Computed values

SnC5Si2 (P3m1) | PW91 | ΔHf 0.82 eV/atom
orthorhombic NbS8VW2 (No. 25) | r2SCAN+rVV10 (remark: doubtful: it includes the strain energy of another functional's geometry) | ΔHf -1.05 eV/atom
AsCo2I, two-dimensional (2D) nanosheet, using the Fe2AsI cell parameters | PBEsol | mean nearest-neighbor separation 2.323 Å | thickness t measured between outermost atomic centres 3.151 Å | mean bond length between the Co site and its 8 nearest neighbours 2.433 Å
GaB5P6 (Cm) | GFN1-xTB (tight binding) | V/N 13.6 Å³/atom
cubic CaHfO6PbSn (No. 216) | PBEsol (remark: without LO-TO splitting) | highest phonon wavenumber at q = 0 (without LO–TO splitting) 852 cm⁻¹
Sm2V2Ni3Ge3 (Ibam) | PBE (remark: 4f levels left out) | calculated band gap on the k-point mesh, which may exceed the true gap (0 if below 0.1 eV) 0.00 eV
tetragonal Bi2Ga2InP (No. 119), +3% equibiaxial strain in (001), other strain components zero | PBEsol | N(E) within ~0.2 eV of EF 0.173 states/eV per atom | strain energy 15.44 meV/atom | direction-averaged in-plane stress σip (positive for tension) 2.725 GPa
rock-salt GaN (No. 225) | LAK | V/N 9.6 Å³/atom; vs experiment: GaN (P63mc): volume 11.52 Å³/atom (diffraction)
orthorhombic AgAuTe (No. 63), -4.5% axial strain along [001] at fixed cross-section | PBEsol | calculated electronic band gap 0.00 eV
InAlP2 (P-4m2) | r2SCAN | K0 79 GPa
monoclinic C5Si5SnTa (No. 8) | MACE-MPA-0 (machine-learned potential) (remark: without LO-TO splitting) | highest phonon wavenumber at q = 0 (without LO–TO splitting) 744 cm⁻¹
orthorhombic ordered PtGe0.25Si0.75 (No. 36), -0.5% isotropic strain within the (001) plane | PET-OMAD-S (machine-learned potential) | strain energy 0.469 meV/atom | direction-averaged in-plane stress σip (positive for tension) -1.059 GPa